Computed values

Ba3HfMn2O9 [P-3m1] | r²SCAN (remark: doubtful) | hole effective mass (harmonic mean over directions) 1.451 m₀
HfSnO4 [P-4m2], at 12 GPa | HSE | calculated minimum direct band gap 3.822 eV
CsK2RhO2 [I4/mmm], +2% (001) biaxial strain | HSE | strain perpendicular to the (001) plane -1.466 %
V4MnRu [P4/mmm] | MACE-MPA-0 (machine-learned potential) | average volume per atom 13.0 Å³/atom
VPt4Se10 [C2/m] | r2SCAN+rVV10 | enthalpy of formation -0.50 eV per atom
lanthanum aluminate [Imma], cell parameters taken from LaVO3 | HSE12 | calculated band-gap energy 5.76 eV; vs experimental value: unstrained LaAlO3 (R-3c): band gap = 5.6 eV (single crystal, optical measurement)
V2TaC2 [C2/c], cell parameters taken from Zr2TaC2 | r²SCAN | longitudinal acoustic velocity (polycrystalline average) 3.821 km s⁻¹ | S-wave velocity of the polycrystalline material 3.029 km s⁻¹ | θD^el 390.6 K
Ba4PtAu [C2/m] | GGA-PBEsol | average volume per atom 44.9 Å³/atom